{"compound": "BaScAs", "space_group": "P4/nmm", "system": "(101) surface, 4.0 Å thick", "method": "DFT (PBEsol)", "surface formation energy [J/m^2]": 0.71}
{"compound": "MoZnInF6", "space_group": "P312", "system": "(11-20) surface, 11.0 Å thick", "method": "DFT-LDA", "magnetic moment per atom [μB/atom]": 0.33}
{"compound": "Sn4Ge4SSe7", "space_group": "Pm", "system": "neutral Sn vacancy (site 3 of 3), 32-atom cell, from the pure elements", "method": "rVV10", "E_f [eV]": 1.94}
{"compound": "TaRuRhGa", "space_group": "I-4m2", "system": "(100) surface, 8.2 Å thick", "method": "r2SCAN meta-GGA", "surface formation energy [J/m^2]": 2.55}
{"compound": "In5AlP4Sb2", "space_group": "Pmm2", "system": "Sb_In[0] center (next to 2 P and 2 Sb), 24 atoms per supercell", "method": "r2SCAN meta-GGA", "mean outward displacement of first-shell atoms from the defect site [Å]": 0.140, "maximum host-atom displacement [Å]": 0.278}
{"compound": "GaAl2P3", "space_group": "P63mc", "system": "V_P[0] center (next to 4 Al), 36-atom simulation cell, with respect to the elemental phases", "method": "HSE06 hybrid DFT", "remark": "doubtful: it includes the strain energy of another functional's geometry", "E_f [eV]": 4.73}
{"compound": "Nb3W3Mo2", "space_group": "Immm", "system": "(010) surface, 9.0 Å thick", "method": "r²SCAN+D3(BJ)-ATM", "DOS within ~0.2 eV of E_F [states/eV per atom]": 0.655}
{"compound": "KRhSe2", "space_group": "C2/m", "method": "HSE06 hybrid DFT", "calculated bandgap [eV]": 1.81}
{"compound": "Sc2GaAlN4", "space_group": "Pm", "system": "Al_i[0] center, 32-atom simulation cell, with respect to the elemental phases", "method": "r2SCAN meta-GGA", "E_f [eV]": 3.89}
{"compound": "In4GaN5", "space_group": "Imm2", "system": "(100) surface, 3.4 Å thick", "lab value": "Ga0.2In0.8N (alloy, P63mc): band gap 0.98 eV (film, 10 K, photoluminescence)", "method": "HSEsol", "calculated bandgap [eV]": 2.12}
{"compound": "Ta2NbCN2", "space_group": "P3m1", "system": "O_N center (next to 6 Ta), 1/8 substitution", "method": "HSE06 hybrid DFT", "DOS within ~0.4 eV of E_F [states/eV per atom]": 0.281}
{"compound": "Pt5Ni3Ge7Si", "space_group": "Pm", "system": "As_Ge center (site 7 of 7), 1/21 substitution", "method": "r2SCAN meta-GGA", "substitution energy E_sub [eV]": 0.30}